Computed values

Zn2P2Se5S (P1) was studied in r2SCAN+D3(BJ), where its mean atomic volume equals 22.2 Å³ per atom.
Within r2SCAN-L, Ti2Si3C5 (P3m1) is found to have a mean atomic volume of 11.4 Å³ per atom.
Within r2SCAN+rVV10, Hg2SnSiAs4 (I-4) (+2% equibiaxial strain in (001)) is found to have a mean atomic volume of 26.2 Å³ per atom.
the francium potassium chloride FrKCl2 (R-3m) was studied in PBEsol, where its mean atomic volume equals 36.6 Å³ per atom.
SrSbBiO6 (P312) (+1.5% uniaxial deformation along [11-20]) was studied in r2SCAN, where its mean atomic volume equals 15.3 Å³ per atom.
SnPtS2Se2 (C2/m) (+0.8% uniaxial deformation along [001]) was studied in rVV10, where its mean atomic volume equals 23.8 Å³ per atom.
Within HSE06, the cobalt gallium germanide Co4Ga3Ge (P4/mmm) (remark: doubtful) is found to have a mean atomic volume of 11.9 Å³ per atom.
GaB2N2P (I-4m2) (+2.4% biaxial strain in the (001) plane) was studied in PBEsol+D3, where its mean atomic volume equals 9.9 Å³ per atom.
Within HSE06+D3, BClBrI (P21/m) (at 1 GPa) is found to have a mean atomic volume of 31.0 Å³ per atom.
Within mBEEF, Ga2AlN3 (Imm2) is found to have a mean atomic volume of 11.0 Å³ per atom.
Within HSE06, Ti2ZnN (P63/mmc) (-2.4% uniaxial strain along [1-100]) is found to have a mean atomic volume of 12.8 Å³ per atom.
the cerium copper germanide CeCuGe (P63/mmc) was studied in GAM (remark: doubtful: it relaxed to a cell whose proportions differ from the given one's by over 8%), where its mean atomic volume equals 21.4 Å³ per atom. As measured, CeCuGe (P63/mmc) has a volume of 21.15 Å³/atom (diffraction).
Within SevenNet-l3i5 (machine-learned potential), the lithium magnesium gallium oxide LiMgGaO3 (Imm2) is found to have a mean atomic volume of 9.2 Å³ per atom.
Within HSE06, Si4C3Ge (I-42m) (at 5 GPa) is found to have a mean atomic volume of 12.1 Å³ per atom.
Within PET-OMAD-S (machine-learned potential), BaSb2O6 (P4/mmm) (-2% equibiaxial strain in (001)) is found to have a mean atomic volume of 13.8 Å³ per atom. Experimentally, unstrained BaSb2O6 (P-31m) has a volume of 15.59 Å³/atom (294 K, diffraction).
ZrNbSn intermetallic (I4/mmm) was studied in r2SCAN+SOC, where its mean atomic volume equals 21.3 Å³ per atom.
Li3Sn intermetallic (Fm-3m) (at 3 GPa) was studied in r2SCAN+D3(BJ), where its mean atomic volume equals 15.6 Å³ per atom.
GaAl3SbAs3 (Pmm2) was studied in PET-MAD-S 1.6 (machine-learned potential), where its mean atomic volume equals 24.4 Å³ per atom.
Within r2SCAN+rVV10, the hafnium cobalt nitride Hf2CoN (Cmcm) (-2.4% uniaxial deformation along [010]) is found to have a mean atomic volume of 13.5 Å³ per atom.
Ti3Se2S4 (C2/m) was studied in LDA, where its mean atomic volume equals 18.2 Å³ per atom.
BaO4IBr (Aea2) was studied in SevenNet-l3i5 (machine-learned potential), where its mean atomic volume equals 23.2 Å³ per atom.
Within PBEsol, inverse perovskite Ba3PbO (Pm-3m) is found to have a mean atomic volume of 31.7 Å³ per atom. In the lab, Ba3PbO (Pm-3m) shows a volume of 32.54 Å³/atom (diffraction).
GaAl4N3As2 (R3m) was studied in MACE-MPA-0 (machine-learned potential), where its mean atomic volume equals 15.2 Å³ per atom.
Mg2CuAl (Amm2) was studied in vdW-DF3-opt2, where its mean atomic volume equals 17.5 Å³ per atom.